Calculated properties

hybrid DFT (HSE06) gives B1 lead(II) sulfide a calculated band gap of 0.72 eV. Experiment gives PbS (Fm-3m) a band gap of 0.41 eV (powder, diffuse reflectance).
WC predicts that InGaAlAs3(010) surface in Imm2 (4.1 Å thin film) has a calculated band gap of 1.53 eV.
DFT-PBE gives SrAg2As2 in I4/mmm a calculated band gap of 0.00 eV.
revPBE+D3(BJ) gives a freestanding sheet of Zn2PBr in R3m (4-layer) a calculated band gap of 0.00 eV.